First-principles data

* SiGe in I-4m2, on the lattice of SiSn: PBE computed band gap 0.00 eV; vs lab value: Si0.5Ge0.5 (alloy, amorphous): optical gap 1.43 eV (film, hydrogenated a-Si,Ge:H, about 50 at.% Ge, magnetron sputtered, Tauc plot)
* NaAgB2C2 in P-3m1: rev-vdW-DF2 density of states within about 0.2 eV of the Fermi level 0.129 states/eV per atom
* HfSnS$_3$O in Cm, No. 8, +3.6% uniaxial strain along [010], other dimensions held: GLLB-SC computed band gap 1.56 eV
* Rb$_2$AgI$_3$ in P$\bar{3}$m1, No. 164, on the lattice of K2AgI3: HSE06@PBE computed band gap 3.62 eV
* β-SiC: PW91 (remark: without LO-TO splitting) top optical phonon 774 cm-1; vs lab value: highest zone-centre phonon 797.5 cm⁻¹ (3C (zinc blende), 292 K, FTIR reflectance)
* ZnSn$_3$O$_4$ in P4mm, No. 99: MACE-MPA-0+D3(BJ) (machine-learned potential) volume 17.2 Å³/atom
* bcc Nb: PBEsol elastic constant C44 18.26 GPa, Poisson's ratio (Hill average) 0.422, longitudinal speed of sound in a polycrystal 5.044 km/s, transverse speed of sound in a polycrystal 1.854 km/s, elastic Debye temperature 241.8 K; vs lab value: C44 29 GPa (bcc), Poisson's ratio 0.397 (293 K, isotropic aggregate), longitudinal speed of sound 5068 m/s (293 K), transverse speed of sound 2090 m/s, Debye temperature 276 K (calorimetric, limit T to 0 K)
* B3 BeSe, +4.5% shear strain between [110] and [001]: GW (G0W0@PBE) computed band gap 3.51 eV; vs lab value: unstrained BeSe (adamantine, F-43m): band gap 4.3 eV (300 K)
* lonsdaleite (C) in P63/mmc: r2SCAN shear modulus (Hill average) 555.8 GPa, Young's modulus (Hill average) 1182 GPa, elastic constant C11 1247 GPa, elastic constant C12 93.92 GPa, elastic constant C13 7.93 GPa; vs lab value: C (diamond, Fd-3m): shear modulus 535 GPa (Voigt-Reuss-Hill average), Young's modulus 1200 GPa (approximate value)
* BaB$_6$ in Pm$\bar{3}$m, No. 221, -3.6% biaxial strain in the (110) plane: PBE energy relative to the unstrained cell 34.62 meV/atom, mean in-plane stress, positive in tension -14.76 GPa
* Ga$_5$BN$_3$P$_3$ in Cm, No. 8: PBEsol lattice constant a 12.61 Å, lattice constant b 3.417 Å, lattice constant c 8.270 Å, density 4.805 g/cm³, mean distance to the nearest neighbour 1.965 Å, β of the conventional cell 106.4 °
* Sn2GePb7 in Imm2: LDA energy of formation 0.19 eV/atom
* alpha-GaN: PBE mean electron mass 0.16 m_e; vs lab value: electron mass 0.2 m_e (wurtzite)
* Mg$_2$Zn$_2$SeTe$_3$ in Fmm2, No. 42, -0.5% uniaxial strain along [100]: r2SCAN energy relative to the unstrained cell 0.132 meV/atom, uniaxial stress, positive in tension -0.271 GPa
* CuAu-I-type PdMn: CHGNet 0.3.0 (machine-learned potential) (remark: not the ground state; doubtful: it relaxed to a cell whose proportions differ from the given one's by over 8%) volume 15.2 Å³/atom; vs lab value: volume 14.84 Å³/atom (diffraction)
* MoTaSe$_2$Te$_2$ in P3m1, No. 156: r²SCAN+D3(BJ) density of states within about 0.2 eV of the Fermi level 0.485 states/eV per atom
* BaFe$_2$ZrO$_6$ in P4/mmm, No. 123: PBEsol (remark: doubtful) net moment 0.41 μB/atom
* NbTi$_3$O$_8$ in P2/m, No. 10: PBEsol volume 10.7 Å³/atom
* rutile GeO2 in P42/mnm, +1.6% biaxial strain in the (001) plane: GW (G0W0@PBE) computed smallest direct gap 4.002 eV; vs lab value: unstrained GeO2 (rutile, P42/mnm): band gap 4.68 eV
* C15 ZrMo$_2$, +0.8% biaxial strain in the (001) plane: PBEsol computed band gap 0.00 eV; vs lab value: unstrained ZrMo2 (Laves, Fd-3m): band gap 0 eV (a metal, no gap)
* beta-LiVAsO5, -0.75% axial strain in the [100] direction: PBE longest distance from Li to its first shell of neighbours 2.270 Å, mean transverse strain 0.192 %
* RbSbF$_6$ in R$\bar{3}$, No. 148, +2.4% biaxial strain in the (10-10) plane, other dimensions held: GW (G0W0@PBEsol) computed band gap 9.50 eV
* InAgO in P4/mmm: MACE-MPA-0 (machine-learned potential) elastic constant C44 1.28 GPa, Poisson's ratio (Hill average) 0.461
* Ti$_4$C$_3$N in Pm$\bar{3}$m, No. 221: PBEsol density of states within about 0.2 eV of the Fermi level 0.225 states/eV per atom
* HfTiO4 in Pmn21, -3.6% biaxial strain in the (010) plane, other dimensions held: PBEsol mean distance to the nearest neighbour 1.870 Å, shortest distance from Ti to its first shell of neighbours 1.768 Å, longest distance from Ti to its first shell of neighbours 1.988 Å
* MoTiAgAl$_6$ in P2, No. 3, at 7.5 GPa: CHGNet 0.3.0 (machine-learned potential) volume 15.1 Å³/atom
* AlNbAs$_2$Br$_2$, 2D slab, +0.8% biaxial strain in its plane: LDA (remark: doubtful) ionization energy 5.69 eV
* HfMo$_5$CN$_5$ in P3m1, No. 156, -0.75% biaxial strain in the (0001) plane: PBEsol density of states within about 0.4 eV of the Fermi level 0.408 states/eV per atom
* Bi$_4$GaAlSb$_6$ in Pm, No. 6: r2SCAN density of states within about 0.4 eV of the Fermi level 0.277 states/eV per atom
* monoclinic Li2ZrO3 in C2/c, +1% biaxial strain in the (001) plane: PBE mean electron mass 0.79 m_e
* WMo3Te8 in Pmm2, +1.6% biaxial strain in the (010) plane, other dimensions held: r²SCAN+rVV10 (remark: doubtful) mean electron mass 0.56 m_e
* Ir$_3$Co$_7$ in P3m1, No. 156: PET-OMat-S (machine-learned potential) volume 12.3 Å³/atom